According to PET-OMat-S (machine-learned potential), Ti₃Ru₅RhAl₃ intermetallic (P4mm, #99) (+4.5% uniaxial strain along [100]) has an energy relative to the unstrained cell of 21.46 meV/atom and a uniaxial stress, positive in tension of 10.37 GPa.
At the MACE-MPA-0 (machine-learned potential) level, CaPbZrTiO6 (P4mm) shows a lowest optical phonon at the zone centre (negative if imaginary) of 23.07 cm⁻¹.
According to PBEsol, Li₃Au intermetallic (Fm3̄m, #225) (remark: doubtful) has a volume of 15.0 Å³ per atom. Measurements on Li3Au (Fm-3m) find a volume of 15.64 Å³/atom (diffraction).
At the PBEsol level, CaTl2Si2 (P4mm) (+0.5% biaxial strain in the (110) plane) (remark: doubtful) shows a density of states within about 0.2 eV of the Fermi level of 0.237 states/eV per atom.